Computed values

With MACE-MPA-0+D3(BJ) (machine-learned potential), we obtain for the (001) surface of SnOS (space group P213) (5.7 Å film) a surface energy of 0.69 J/m2.
Calculations on SrCaOsH6 (space group F-43m, cubic) with MACE-MPA-0+D3(BJ) (machine-learned potential) yield a shear modulus (Hill average) of 40.81 GPa, a Young's modulus (Hill average) of 100.6 GPa, a highest zone-centre vibration of the computed cell of 1876 cm⁻¹, an energy of mixing from Sr2OsH6 and Ca2OsH6 in the Fm-3m structure of 14.54 meV/atom, a Poisson's ratio (Hill average) of 0.233 and a longitudinal speed of sound in a polycrystal of 4.682 km/s.
Measurements on bulk CuInTe2 (I-42d) find a band gap of 0.95 eV. With DFT-LDA, we obtain for copper indium ditelluride(110) (space group I-42d, tetragonal) (6.5 Å film) a calculated band gap of 0.28 eV.
With GGA-PBE, we obtain for Ga4AsP3 (space group P-43m, cubic) an energy of formation of -0.40 eV/atom.
With GGA-PBEsol, we obtain for Na2CuF4(010) (space group P21/c, monoclinic) (13.8 Å film) a net moment of 0.14 μB/atom.
With GGA-PBE, we obtain for the B_{C} defect (next to 2 Mo, 1 Nb and 3 Zr) in Zr2NbMoC4 (space group P-1, triclinic) (1 in 16) a density of states within about 0.4 eV of the Fermi level of 0.359 states/eV per atom.
With rev-vdW-DF2, we obtain for the B_{Si} defect (site 2 of 2) in SnSi3Ge4 (space group Pmm2, orthorhombic) (1 in 12) a calculated gap between filled and empty levels of 0.000 eV.
Calculations on the F_{C} defect in a sheet of carbon (1 in 32) with GGA-PBEsol yield a work function of 4.89 eV.
With GGA-PBE, we obtain for KLaO2 (space group R-3m, rhombohedral) a calculated widest gap near the Fermi level of 3.843 eV and a calculated gap between filled and empty levels of 3.843 eV.
With GGA-PBEsol, we obtain for a neutral C vacancy in Zr2CS MAX phase (space group P63/mmc) (32-atom cell) a mean outward shift of the defect site's first shell of neighbours of 0.074 Å and a largest shift of a host atom of 0.074 Å.
In experiments on bulk AlP (F-43m), the smallest direct gap is 3.6 eV (298 K, at zone centre). With PBE+D3, we obtain for wurtzite aluminum monophosphide(10-10) (6.6 Å film) a calculated smallest direct gap of 2.144 eV.
With PET-OMAD-S+D3(BJ) (machine-learned potential), we obtain for lithium tetraselenophosphate (space group I-42m, tetragonal) a shear modulus (Hill average) of 6.93 GPa, a Young's modulus (Hill average) of 19.45 GPa, an elastic constant C11 of 41.04 GPa, an elastic constant C12 of 30.89 GPa, an elastic constant C13 of 31.46 GPa and an elastic constant C33 of 33.73 GPa.
With PBE+D3(BJ), we obtain for a two-dimensional structure of CuTe2Cl (space group P21/c, monoclinic) (2 layers) an ionization energy of 5.03 eV.
With PBE+D3, we obtain for GeSiO4(010) (space group Pc, monoclinic) (15.3 Å film) (remark: doubtful: it includes the strain energy of another functional's geometry) a surface energy of 1.73 J/m2.
In experiments on TiO2 (P42/mnm), the volume is 10.38 Å³/atom (diffraction). With SevenNet-l3i5 (machine-learned potential), we obtain for bronze-phase titanium(IV) oxide a volume of 12.2 Å³/atom.
Calculations on a two-dimensional structure of nickel hexathiohypodiphosphate (space group C2/m, monoclinic) (1 layer) with DFT-LDA (remark: not the ground state) yield a largest spin moment on one atom of 0.998 μB.